Task: estimate the r2SCAN result for Hg3SnSeTe3 [P4/mmm].
Answer: ΔE_f -0.1 eV per atom

Task: estimate the MACE-MPA-0 (machine-learned potential) result for In2Al3N5 [R-3m].
Answer: average volume per atom 10 Å³ per atom

Task: estimate the PBEsol result for trimanganese silicide [No. 223].
Answer: lattice parameter along the a axis 4.395 Å, mass per unit volume 7.548 g cm⁻³, average nearest-neighbor distance 2.262 Å and mean interatomic distance between manganese and its 14 nearest neighbouring atoms 2.554 Å
Experiment gives Mn3Si (low temperature form, Fm-3m) a density of 6.71 g/cm³ (pycnometry).

Task: estimate the HSE12s result for C2NTi3 [No. 164] (lattice fixed to that of Zr3C2N).
Answer: calculated energy gap 0.0 eV

Q: What does PBEsol+SOC give for intermetallic YTiCu2 [No. 123] (lattice fixed to that of YTiRu2)?
A: The total magnetic moment per atom is 0.2 μB/atom.

Task: estimate the r2SCAN result for CsLi2RbS4Zn2 [No. 5].
Answer: average volume per atom 23 Å³ per atom

Task: estimate the SevenNet-0 (machine-learned potential) result for BeGeHgS4 [No. 82] (lattice fixed to that of BeHgGeSe4).
Answer: lowest zone-centre optic mode frequency (negative when imaginary) 44.97 1/cm

Q: What does r2SCAN+D3(BJ) give for MoSe3TeV [No. 156]?
A: The ΔE_f is -0.7 eV per atom.

Task: estimate the PBEsol+SOC result for tetragonal iron hemiboride [No. 140].
Answer: N(E) within ~0.2 eV of E_F 0.785 states/eV per atom, highest spin magnetic moment among all atomic sites 1.904 μB and maximum on-site orbital magnetic moment (absolute value) 0.047 μB
Experimentally, it has an ordered moment of 1.9 μB (tetragonal CuAl2-type, for Fe).

Q: What does MACE-MPA-0 (machine-learned potential) give for intermetallic V4Fe5CoAl2 [No. 139]?
A: The Voigt–Reuss–Hill shear modulus is 75.23 GPa, the modulus of elasticity (Hill average) is 195.5 GPa, the highest Gamma-point phonon wavenumber of the calculated cell is 348.5 1/cm, the Poisson's ratio from the Hill-averaged bulk and shear moduli is 0.299, the aggregate compressional wave velocity V_P is 6.160 km/s and the transverse wave speed c_T in a polycrystalline solid is 3.297 km/s.

Q: What does r2SCAN give for CNTaZr2 [No. 5] (lattice fixed to that of Zr2VCN)?
A: The calculated energy gap is 0.0 eV.

Q: What does r2SCAN give for F2GaO6ScSe2 [No. 6] (lattice fixed to that of LuScSe2O6F2) (remark: without LO-TO splitting)?
A: The top zone-centre optical mode is 833 1/cm.

Task: estimate the HISS result for titanium molybdenum aluminum carbide (Ti5MoAl2C4) [No. 164].
Answer: average volume per atom 12 Å³ per atom

Q: What does PET-OMat-S (machine-learned potential) give for TaHfMo4 [P-3m1]?
A: The K_0 is 205 GPa.

Q: What does HSE06 give for zirconium(III) nitride [No. 189] (remark: without LO-TO splitting)?
A: The top zone-centre optical mode is 711 1/cm.

Q: What does HSE06 give for intermetallic MgIrGa [No. 107] (ε_biax = +2% in the (001) plane)?
A: The lowest zone-centre optic mode frequency (negative when imaginary) is 160.5 1/cm.